In the lab, MgCo6Ge6 (P6/mmm) shows a = 5.071, c = 7.745 Å (diffraction). Calculations on MgCo6Ge6 (space group P6/mmm, #191) with PBE yield an a-axis length of 5.067 Å, a unit-cell parameter c of 7.714 Å, a mass per unit volume of 7.879 g/cc, an average nearest-neighbor distance ⟨dNN⟩ of 2.448 Å, a minimum first-shell distance around Co of 2.420 Å and a longest Co bond length in the first coordination shell of 2.622 Å.
Calculations on KLi2BN2 (space group I4/mmm) (+0.5% biaxial strain in the (110) plane) with LDA yield an a-axis length of 3.834 Å, a unit-cell parameter c of 9.038 Å, a mass per unit volume of 2.295 g/cc, an average nearest-neighbor distance ⟨dNN⟩ of 1.828 Å, a minimum first-shell distance around N of 1.337 Å and a longest N bond length in the first coordination shell of 1.337 Å.
With PBEsol, we obtain for Ba2CaReS6 (space group I4/m) (-2% uniaxial strain along [001]) an a-axis length of 6.902 Å, a unit-cell parameter c of 9.976 Å, a mass per unit volume of 4.845 g/cc, an average nearest-neighbor distance ⟨dNN⟩ of 2.534 Å, a minimum first-shell distance around S of 2.339 Å and a longest S bond length in the first coordination shell of 2.342 Å.
Experimentally, unstrained ZnS (cubic, F-43m) has a density of 4.088 g/cm³ (single crystal, 298 K). Experimentally, unstrained ZnS (sphalerite, F-43m) has a = 5.404 Å. With PBEsol, we obtain for zinc blende ZnS (+0.75% [111] uniaxial strain) an a-axis length of 5.366 Å, a mass per unit volume of 4.190 g/cc, an average nearest-neighbor distance ⟨dNN⟩ of 2.322 Å, a minimum first-shell distance around Zn of 2.322 Å, a longest Zn bond length in the first coordination shell of 2.327 Å and a mean transverse strain ε_trans of -0.183 %.